{"compound": "SrCa4Mg", "system": "(110) thin film, thickness ≈ 8 Å, indices referred to the ordered cell, La substituted for the outermost Ca", "method": "hybrid DFT (HSE06)", "computed bandgap [eV]": 0.00}
{"compound": "CaZrO3 (calcium zirconate)", "space_group": "Cmcm", "system": "(010) face, 15.5-Å-thick slab", "method": "DFT-PBEsol", "computed bandgap [eV]": 1.82}
{"compound": "Ir3RhIn4", "space_group": "I4/mmm", "system": "(100) face, 11.4-Å-thick slab", "method": "hybrid DFT (HSE06)", "computed bandgap [eV]": 0.00}
{"compound": "SrAlSiH", "space_group": "P3m1", "system": "(11-20) surface, 8.4 Å film", "method": "hybrid DFT (HSE06)", "computed bandgap [eV]": 1.14, "lab value": "bulk SrAlSiH (P3m1): band gap = 0.63 eV (powder, optical absorption)"}
{"compound": "BaMgCu2", "space_group": "R-3m", "system": "(11-20) face, 9.0-Å-thick slab", "method": "hybrid DFT (HSE06)", "computed bandgap [eV]": 0.00}
{"compound": "SrMn2F6", "space_group": "P-31m", "system": "(10-11) face, 10.5-Å-thick slab", "method": "hybrid DFT (HSE06)", "computed bandgap [eV]": 4.47}
{"compound": "Y2IrSi2", "space_group": "P4/mbm", "method": "hybrid DFT (HSE06)", "computed bandgap [eV]": 0.00}
{"compound": "half-Heusler lithium magnesium nitride", "method": "evGW0@r2SCAN", "computed bandgap [eV]": 3.80, "lab value": "LiMgN (alloy, Fm-3m): band gap = 3.2 eV (photoacoustic spectroscopy)"}
{"compound": "Ir2O2F3", "space_group": "C2/c", "system": "(110) face, 8.7-Å-thick slab", "method": "hybrid DFT (HSE06)", "remark": "doubtful", "computed bandgap [eV]": 0.26}
{"compound": "AgZnGa", "space_group": "P3m1", "system": "(11-20) face, 7.3-Å-thick slab", "method": "r2SCAN+D3(BJ)-ATM", "computed bandgap [eV]": 0.00}
{"compound": "Cu7In6", "space_group": "R-3m", "system": "(10-11) face, 8.9-Å-thick slab", "method": "DFT-PBEsol", "computed bandgap [eV]": 0.00}
{"compound": "ScFe4As2", "space_group": "P4_2/mnm", "system": "(001) face, 9.3-Å-thick slab", "method": "hybrid DFT (HSE06)", "computed bandgap [eV]": 0.00}
{"compound": "MgNi3", "space_group": "P6_3/mmc", "system": "(10-10) face, 8.9-Å-thick slab", "method": "DFT-PBEsol", "computed bandgap [eV]": 0.00}
{"compound": "MgNi2Si2", "space_group": "I4/mmm", "system": "(100) face, 5.7-Å-thick slab", "method": "DFT (r2SCAN)", "computed bandgap [eV]": 0.00}
{"compound": "BaYNO", "space_group": "Pca21", "system": "(100) surface, 10.7 Å film", "method": "HISS", "computed bandgap [eV]": 2.19}
{"compound": "TiCoAl", "space_group": "P6_3/mmc", "system": "(10-10) face, 10.8-Å-thick slab", "method": "hybrid DFT (HSE06)", "computed bandgap [eV]": 0.00}
{"compound": "LuAu4", "space_group": "I4/m", "method": "HISS", "computed bandgap [eV]": 0.00}
{"compound": "HfWS4", "space_group": "P21", "system": "(100) surface, 11.3 Å film", "method": "DFT-PBEsol", "remark": "doubtful: the gap is so narrow that the bands may be crossed or inverted", "computed bandgap [eV]": 0.04}
{"compound": "NiAuAgIn2", "space_group": "P3m1", "system": "(11-20) face, 6.6-Å-thick slab", "method": "DFT-PBEsol", "computed bandgap [eV]": 0.00}
{"compound": "UO2Br", "system": "sheet", "method": "hybrid DFT (HSE06)", "computed bandgap [eV]": 2.22}
{"compound": "ZrNb2N", "space_group": "P4/nmm", "system": "(100) face, 4.9-Å-thick slab", "method": "r2SCAN+SOC", "computed bandgap [eV]": 0.00}
{"compound": "Ag8Ga", "space_group": "I4/mmm", "method": "hybrid DFT (HSE06)", "computed bandgap [eV]": 0.00}
{"compound": "Rb2AgRhCl6", "space_group": "Fm-3m", "system": "(110) surface, 14.0 Å film", "method": "HSE12s", "computed bandgap [eV]": 2.32}
{"compound": "YFeF6", "space_group": "Fm-3m", "system": "(110) surface, 8.7 Å film", "method": "hybrid DFT (HSE06)", "computed bandgap [eV]": 1.20}